## BaPtTlSn2 (Imm2, #44)
MACE-MPA-0 (machine-learned potential) results
remark: without LO-TO splitting
highest-frequency Γ mode without LO–TO splitting: 161 cm-1

## Ga4PN2Sb (R3m, #160)
PET-OMAD-S (machine-learned potential) results
remark: doubtful: the cells may differ in a second way, such as a distortion that only some of them made, so their differences needn't come from the stated change; without LO-TO splitting
highest-frequency Γ mode without LO–TO splitting: 661 cm-1

## ZrCuSn (P63mc)
HISS results
remark: without LO-TO splitting
highest-frequency Γ mode without LO–TO splitting: 219 cm-1

## zinc-blende indium mononitride, ε_biax = -3% in the (110) plane
SevenNet-l3i5 (machine-learned potential) results
remark: without LO-TO splitting
highest-frequency Γ mode without LO–TO splitting: 452 cm-1
experiment: InN (F-43m): highest zone-centre phonon = 457 cm⁻¹ (film, Raman scattering)

## KLa2NbO6 (C2/m, #12), ε_biax = -1% in the (001) plane
HSE06 results
remark: without LO-TO splitting
highest-frequency Γ mode without LO–TO splitting: 814 cm-1

## TaVSe5 (P-1)
PBEsol results
remark: without LO-TO splitting
highest-frequency Γ mode without LO–TO splitting: 293 cm-1

## ordered Hf0.2Ti0.8S0.8Se1.2 (P3m1, #156), -2.4% uniaxial strain parallel to [1-100]
r²SCAN+D3(BJ) results
remark: without LO-TO splitting
highest-frequency Γ mode without LO–TO splitting: 376 cm-1

## La6Cu3Ni (Amm2, #38), -0.5% uniaxial strain parallel to [010]
PET-OMAD-S (machine-learned potential) results
remark: without LO-TO splitting
highest-frequency Γ mode without LO–TO splitting: 127 cm-1

## SrCaAuAg (F-43m)
PBEsol results
remark: without LO-TO splitting
highest-frequency Γ mode without LO–TO splitting: 168 cm-1

## Pb2SnSTe2 (P3m1, #156), at 6 GPa
PBEsol results
remark: without LO-TO splitting
highest-frequency Γ mode without LO–TO splitting: 200 cm-1

## Ni2Au (I4/mmm)
HSE12 results
remark: doubtful: it relaxed to a cell whose proportions differ from the given one's by over 8%; without LO-TO splitting
highest-frequency Γ mode without LO–TO splitting: 225 cm-1

## CsK2BiF6 (R3, #146)
HSE06 results
remark: without LO-TO splitting
highest-frequency Γ mode without LO–TO splitting: 423 cm-1

## KF2 (R-3m, #166)
PBEsol results
remark: without LO-TO splitting
highest-frequency Γ mode without LO–TO splitting: 543 cm-1

## Ba4Ag (Pm-3m)
HSE06 results
remark: without LO-TO splitting
highest-frequency Γ mode without LO–TO splitting: 103 cm-1

## YHf2N3 (P-3m1, #164)
PBEsol results
remark: without LO-TO splitting
highest-frequency Γ mode without LO–TO splitting: 534 cm-1

## CuAlSnTe4 (I-4, #82)
HSE06 results
remark: without LO-TO splitting
highest-frequency Γ mode without LO–TO splitting: 306 cm-1

## Pt5Li (P4/mmm, #123)
r2SCAN results
remark: without LO-TO splitting
highest-frequency Γ mode without LO–TO splitting: 424 cm-1

## ordered Hg0.25Zn0.5Cd0.25S0.25Se0.75 (Cm, #8), ε_biax = +1.5% in the (001) plane
HSE06 results
remark: without LO-TO splitting
highest-frequency Γ mode without LO–TO splitting: 262 cm-1

## ordered In0.2Ga0.2Al0.6Sb (Imm2, #44)
PBEsol results
remark: without LO-TO splitting
highest-frequency Γ mode without LO–TO splitting: 327 cm-1

## β-gallia (C2/m, #12), -2.4% uniaxial strain parallel to [100]
PBEsol results
remark: without LO-TO splitting
highest-frequency Γ mode without LO–TO splitting: 734 cm-1
experiment: unstrained Ga2O3 (β, C2/m): highest zone-centre phonon = 772 cm⁻¹ (298 K, Ag(10), highest Raman-active mode)

## CdZn3SeTe3 (R3m), at 2 GPa
PBEsol results
remark: without LO-TO splitting
highest-frequency Γ mode without LO–TO splitting: 229 cm-1

## NbAuAl2 (P4/mmm, #123), biaxially strained by +2% in the (100) plane, cell otherwise fixed
r2SCAN results
remark: without LO-TO splitting
highest-frequency Γ mode without LO–TO splitting: 310 cm-1

## AuGeAs2 (C2/m), +1% biaxial strain in the (100) plane
MACE-MPA-0 (machine-learned potential) results
remark: without LO-TO splitting
highest-frequency Γ mode without LO–TO splitting: 216 cm-1

## TiAg (Pmma, #51), biaxially strained by +2.4% in the (010) plane, cell otherwise fixed
PBEsol results
remark: without LO-TO splitting
highest-frequency Γ mode without LO–TO splitting: 204 cm-1